First-principles data

GaPt2Zr2Sb(110) [I-42d], 6.6 Å film / HSE06 hybrid DFT / calculated energy band gap 0.00 eV
tantalum diselenide [R-3m], 2D slab, 1 layer / LDA+SOC / calculated energy band gap 0.00 eV; vs experimental value: bulk TaSe2 (2H, P63/mmc): band gap 0 eV (a metal, no gap)
TlScGeBr6 [P312] / r2SCAN meta-GGA / calculated energy band gap 2.82 eV
AgCuS [Pnma], (100) surface, 4.0 Å film / r2SCAN meta-GGA / calculated energy band gap 0.20 eV; vs experimental value: bulk AgCuS (room-temperature orthorhombic (beta), Cmc21): band gap 0.9 eV (optical diffuse reflectance)
TiVGe [I4/mmm], (001) surface, 20.8 Å film / r2SCAN+D3(BJ) / calculated energy band gap 0.00 eV
AlPdSr2 [R3m] / HSE03 / calculated energy band gap 0.00 eV
PtTa(110) [P4/nmm], 14.2 Å film / DFT-LDA / calculated energy band gap 0.00 eV; vs experimental value: bulk PtTa (phase not stated): band gap 0 eV (a metal, no gap)
AlAgZr, (001)-oriented slab, about 11 Å thick (on the ordered crystal's own axes), with Cu for the outermost Ag / HISS+SOC / calculated energy band gap 0.00 eV
MnZrGe, (001)-oriented slab, about 14 Å thick (on the ordered crystal's own axes), with Ta for the outermost Zr / HSEsol / calculated energy band gap 0.00 eV
AlRu2Ce2, (010)-oriented slab, about 10 Å thick / HSE06 hybrid DFT / calculated energy band gap 0.00 eV
AgNa2Cl3(001) [Immm], 11.7 Å film / HSEsol / calculated energy band gap 3.93 eV
In2CuPSe2 [I-4m2] / HSE06 hybrid DFT / calculated energy band gap 0.80 eV
Nb4Ti(110) [C2/m], 13.0 Å film / N12 / calculated energy band gap 0.00 eV
Ni2WTi3(110) [P4/mmm], 4.4 Å film / DFT (PBEsol) / calculated energy band gap 0.00 eV
bismoclite (bismuth chloride oxide) / PBE0@PBE / calculated energy band gap 4.27 eV; vs experimental value: band gap 3.4 eV (optical gap)
CuPd3Fe [Cmcm] / PBEsol+SOC / calculated energy band gap 0.00 eV
Ga3PAsSb [Cmc21] / DFT-LDA / calculated energy band gap 0.30 eV
SnHgK2Se4 [I-42m] / HISS / calculated energy band gap 2.79 eV; vs experimental value: SnHgK2Se4 (tetragonal): band gap 2.01 eV
chromium disulfide [R3m] / LAK / calculated energy band gap 0.54 eV
ErMn2Ge2 [I4/mmm] / HSEsol / calculated energy band gap 0.00 eV
Ga2PtRhCa(100) [P4/nmm], 4.2 Å film / HSE06 hybrid DFT / calculated energy band gap 0.00 eV
Ni2Y2Te [P-6m2] / HSE06 hybrid DFT / calculated energy band gap 0.00 eV
NbTa2CN2 [P3m1] / DFT (PBEsol) / calculated energy band gap 0.00 eV
PtTe5 [P2/m] / r2SCAN meta-GGA / calculated energy band gap 0.00 eV
SnSiGe2 [Imm2] / r2SCAN+rVV10 / calculated energy band gap 0.00 eV
InCoRhSc [F-43m] / HSE06 hybrid DFT / calculated energy band gap 0.00 eV
Ta6Nb5 [C2/m], (001) surface, 12.4 Å film / r2SCAN meta-GGA / calculated energy band gap 0.00 eV
AgCuIn2Te4 [I-42m] / r2SCAN meta-GGA / calculated energy band gap 0.21 eV
GaCuPt2 [I4/mmm] / optB86b-vdW / calculated energy band gap 0.00 eV
ScZr4In [Cmmm], (010) surface, 21.2 Å film / HSE06 hybrid DFT / calculated energy band gap 0.00 eV
ScAgGe [P-6m2], (11-20) surface, 4.3 Å film / optPBE-vdW / calculated energy band gap 0.00 eV
CuAg2Co2(001) [C2/m], 5.5 Å film / HSE12s / calculated energy band gap 0.00 eV